According to DFT-HSE06, neutral P_Li in lithium cobalt(II) phosphate (LiCoPO4) (C2/c) (42-atom cell) has a calculated largest Eg near the Fermi energy of 2.180 eV, a calculated energy of the lowest unoccupied state relative to the highest occupied state of 2.180 eV, a net spin magnetic moment per cell of 18 μB and a largest single-site spin moment (m_max) of 2.712 μB. Experiment gives undoped LiCoPO4 (Pnma) an optical gap of 4.6 eV (powder, main absorption edge in diffuse reflectance).
According to HLE16, the (11-20) surface of InSbSnS (R3m) (4.8 Å film) has a calculated minimum vertical band gap of 1.658 eV.
At the DFT-PBEsol level, MoMnIrSi (F-43m) shows a ΘD (elastic) of 440.4 K.
According to MACE-MPA-0 (machine-learned potential), neutral Ru_Al (10-fold site) in RuPtAl4 (R-3m) (24-atom cell, from the pure elements) has a formation enthalpy of 1.73 eV.
At the DFT-PBEsol level, neutral V_Ti in MgHfTi2C (P4/mmm) (30-atom cell, from the pure elements) shows a formation enthalpy of 3.70 eV.
At the MACE-MPA-0 (machine-learned potential) level, YCo2Ga2 (P4/nmm) (remark: without LO-TO splitting) shows an ω_max(Γ) of 260 cm^-1.
At the TPSS level, K2PtI4 (P4/mmm) shows an electron effective mass of 0.58 m₀.
At the DFT-HSE06 level, TaNi6In (P4/mmm) (remark: doubtful: the average over energy may be far from the value at the Fermi level itself, and can even change the other way) shows a near-Fermi-level density of states (DOS, window half-width ≈ 0.4 eV) of 0.162 states/eV per atom.